Computed values

vdW-DF2 run on MnPS3 (C2/m) finished: average volume per atom = 22.5 Å^3/atom
BLYP run on cubic Ni2Sc (No. 227) finished: average volume per atom = 14.3 Å^3/atom; vs experimental value: volume 13.72 Å³/atom (diffraction)
DFT-PBE run on hexagonal GaTi2 (No. 194) finished: average volume per atom = 16.2 Å^3/atom; vs experimental value: volume 16.15 Å³/atom (diffraction)
PBE+D3 run on Ba3MgTa2O9 (P-3m1) finished: average volume per atom = 13.7 Å^3/atom; vs experimental value: volume 13.65 Å³/atom (diffraction)
revPBE+D3 run on NiAs-type PbPt finished: average volume per atom = 21.8 Å^3/atom; vs experimental value: volume 21.49 Å³/atom (diffraction)
r2SCAN+D4 run on eulytite (Bi4O12Si3) finished: average volume per atom = 14.2 Å^3/atom; vs experimental value: volume 14.32 Å³/atom (diffraction)
r2SCAN+D3 run on delafossite AgInO2 finished: average volume per atom = 14.6 Å^3/atom; vs experimental value: volume 14.63 Å³/atom (diffraction)
DFT-PBE run on FeB-type LaSi (No. 62) finished: average volume per atom = 25.7 Å^3/atom; vs experimental value: volume 25.16 Å³/atom (diffraction)
LAK run on schafarzikite (FeO4Sb2) finished: average volume per atom = 16.5 Å^3/atom; vs experimental value: volume 15.60 Å³/atom (diffraction)
B3LYP run on blue vitriol (CuSO4·5H2O) finished: average volume per atom = 9.2 Å^3/atom; vs experimental value: volume 8.72 Å³/atom (diffraction)
DFT-HSE06 run on ilmenite CoO3Ti finished: average volume per atom = 10.3 Å^3/atom; vs experimental value: volume 10.31 Å³/atom (diffraction)
r2SCAN0 run on monoclinic K2Mo3O10 (No. 15) finished: average volume per atom = 16.1 Å^3/atom; vs experimental value: volume 16.02 Å³/atom (diffraction)
HSE06+D3 run on sphalerite (SZn) finished: average volume per atom = 19.2 Å^3/atom; vs experimental value: volume 20.51 Å³/atom (diffraction)
RPBE run on hexagonal Ce3Ga3Ge2O10S3 (No. 190) finished: average volume per atom = 16.6 Å^3/atom
SCAN run on D022 Al3Ti finished: average volume per atom = 15.6 Å^3/atom
PBE+D3 run on tetragonal CoZr2 (No. 140) finished: average volume per atom = 17.7 Å^3/atom; vs experimental value: volume 18.62 Å³/atom (diffraction)
HSE06+D3 run on triclinic B2Fe2O5 (No. 2) (remark: D3 may have made this false) finished: average volume per atom = 9.9 Å^3/atom
DFT (LDA) run on 1:2 ordered perovskite Ba3MgNb2O9 finished: average volume per atom = 13.1 Å^3/atom; vs experimental value: volume 13.64 Å³/atom (diffraction)
DFT-r2SCAN run on orthorhombic BaS5Sn2 (No. 56) finished: average volume per atom = 26.0 Å^3/atom; vs experimental value: volume 25.21 Å³/atom (293 K, diffraction)
DFT-PBE run on tetragonal OPb (No. 129) finished: average volume per atom = 23.1 Å^3/atom; vs experimental value: volume 19.84 Å³/atom (diffraction)
B3LYP run on orthorhombic HfO3Sr (No. 62) finished: average volume per atom = 14.0 Å^3/atom
BEEF-vdW run on monoclinic InNbO4 (No. 13) finished: average volume per atom = 12.6 Å^3/atom; vs experimental value: volume 11.96 Å³/atom (diffraction)
RPBE run on Heusler Ni2SnV (No. 225) finished: average volume per atom = 14.3 Å^3/atom; vs experimental value: volume 13.74 Å³/atom (diffraction)
RPBE run on CdSiP2 (I-42d) finished: average volume per atom = 22.2 Å^3/atom